formula, space group, case, theory, remark, result, expt.
Sr₂HfTiO₆, "P4/mmm, no. 123", -, r²SCAN, doubtful, hole conductivity effective mass (directional harmonic mean) 1.259 m₀, -
Sr₂HfSnO₆, "I4/m, no. 87", "+2% uniaxial strain along [110], other dimensions held", SevenNet-0+D3(BJ) (machine-learned potential), -, lowest zone-center optical phonon frequency (negative if imaginary) -93.89 cm^-1, -
Li₄CoF₇, "F4̄3m, no. 216", +0.75% biaxial strain in the (001) plane, GGA-PBE, "doubtful: the cells may differ in a second way, such as a distortion that only some of them made, so their differences needn't come from the stated change", average DOS within approximately ±0.4 eV of the Fermi level 0.308 states/eV per atom; spin polarization ratio near the Fermi energy -95.98 %; strain energy -1.738 meV/atom; average in-plane stress (tensile positive) 0.299 GPa, -
Ta₂Nb₃MoC₆, "P3m1, no. 156", -, r²SCAN, doubtful: it includes the strain energy of another functional's geometry, formation energy per atom -0.58 eV per atom, -
CoFe, "P6̄m2, no. 187", +2% uniaxial strain along [0001], LDA, doubtful, average DOS within approximately ±0.2 eV of the Fermi level 1.890 states/eV per atom; average vF 2.447 10⁵ m/s; strain energy 6.991 meV/atom; stress along the uniaxial loading direction (positive for tension) 10.17 GPa, -
Au₂In₃Sb, "R3m, no. 160", -2.25% biaxial strain in the (0001) plane, GGA-PBEsol, -, unit-cell parameter a 4.544 Å; length of lattice vector c 23.78 Å; calculated density 10.07 g/cc; mean NN distance 2.824 Å; minimum first-shell distance around Sb 2.854 Å; largest Sb–ligand distance in the first coordination shell 2.912 Å, -
K₂Sn₂Se₅, "C2/c, no. 15", -1% biaxial strain in the (010) plane, PET-OMat-S (machine-learned potential), -, volume per atom 31.7 Å³ per atom, -
α-Li₃N, -, -1% biaxial strain in the (0001) plane, GGA-PBEsol, doubtful, static dielectric constant 10.7, "unstrained Li3N (P6/mmm): static permittivity = 6 (along c, infrared reflectivity)"